Simulation summary

Task: estimate the r2SCAN meta-GGA result for TiAuAl2 (space group P4/mmm).
Answer: ΔE_f -0.55 eV/atom

Task: estimate the HSE06 hybrid DFT result for Ir2ZnAl (space group Fm-3m).
Answer: cell volume per atom 13.4 Å^3/atom

Q: What does GW (G0W0@r2SCAN) give for lanthanum yttriate (LaYO3) (space group P-3m1) (under 5 GPa pressure)?
A: The calculated direct gap E_g,dir is 5.473 eV.

Q: What does DFT (PBEsol) give for ScBiS3 (space group P21/m)?
A: The ΔE_f is -1.16 eV/atom.

Q: What does HSE12s give for Rh3Al2In (space group P4/mmm)?
A: The DOS within ~0.2 eV of E_F is 0.241 states/eV per atom.

Q: What does AM05 give for NaLi3HfS4 (space group P-43m)?
A: The m_e* is 1.06 m_e.

Task: estimate the vdW-DF2 result for Tl2O2FI (space group Pmm2).
Answer: DOS within ~0.4 eV of E_F 0.241 states/eV per atom

Task: estimate the DFT (PBEsol) result for Mg2BeCd3Te6 (space group P3m1) (remark: without LO-TO splitting).
Answer: highest phonon wavenumber at q = 0 (without LO–TO splitting) 458 cm⁻¹

Task: estimate the DFT (PBEsol) result for Al2CO (space group R-3m) (at 3 GPa) (remark: doubtful).
Answer: c-axis lattice thermal conductivity at 300 K 16.33 W/m-K

Task: estimate the RPA@r2SCAN result for L12 Pt3In (space group Pm-3m).
Answer: ΔE_f -0.46 eV/atom

Task: estimate the DFT (PBEsol) result for YHfInAl (space group P4mm).
Answer: lowest Γ-point phonon frequency excluding acoustic modes (imaginary reported as negative) 90.57 cm⁻¹

Q: What does DFT (PBEsol) give for BeHgMg2S4 (space group R3m)?
A: The calculated direct gap E_g,dir is 1.285 eV.

Q: What does DFT-LDA give for CdMnTe2 (space group Pmm2) (cell parameters taken from CdZnTe2)?
A: The magnetization M is 1.24 μ_B/atom.

Task: estimate the MACE-MPA-0 (machine-learned potential) result for Cd2ScBiO6 (space group R3).
Answer: ΔE_f -1.76 eV/atom

Q: What does PET-MAD-S 1.6 (machine-learned potential) give for Li4NI (space group R-3m)?
A: The ΔE_f is -0.78 eV/atom.

Q: What does DD-RSH-CAM give for CsIF (space group I4/mmm)?
A: The calculated direct gap E_g,dir is 4.820 eV.

Task: estimate the HSE06+D3(BJ) result for zirconium(IV) molybdate (ZrMo2O8) (space group C2/m).
Answer: calculated band gap E_g 4.70 eV

Task: estimate the MS1 result for ordered Hf0.5Ti0.5TaN (space group Pm) (remark: doubtful: it includes the strain energy of another functional's geometry).
Answer: ΔE_f -1.09 eV/atom

Task: estimate the MGGAC result for PbTiF6 (space group Fm-3m) (under uniaxial strain of +3% in the [001] direction, other dimensions fixed).
Answer: calculated direct gap E_g,dir 4.318 eV

Q: What does r2SCAN meta-GGA give for ordered ZnS0.2Se0.8 (space group R3m)?
A: The lattice parameter along the a axis is 3.967 Å, the c is 48.60 Å, the density ρ is 5.075 g/cc and the ⟨d_NN⟩ is 2.414 Å.

Q: What does r2SCAN meta-GGA give for MgCd2Ti3Ru3Ir3 (space group Imm2)?
A: The ΔE_f is -0.42 eV/atom.

Q: What does r2SCAN meta-GGA give for CaMnF6 (space group R-3) (under uniaxial strain of -4.5% in the [0001] direction, other dimensions fixed)?
A: The lowest Γ-point phonon frequency excluding acoustic modes (imaginary reported as negative) is 122.3 cm⁻¹.

Q: What does r2SCAN meta-GGA give for Pb2Si5C (space group Cmm2)?
A: The DOS within ~0.2 eV of E_F is 0.275 states/eV per atom.

Task: estimate the PET-OMAD-S (machine-learned potential) result for lanthanum orthovanadate (LaVO4) (space group I41/a) (initialized in the I41/a phase).
Answer: cell volume per atom 13.6 Å^3/atom
In the lab, LaVO4 (P21/c) shows a volume of 13.90 Å³/atom (293 K, diffraction).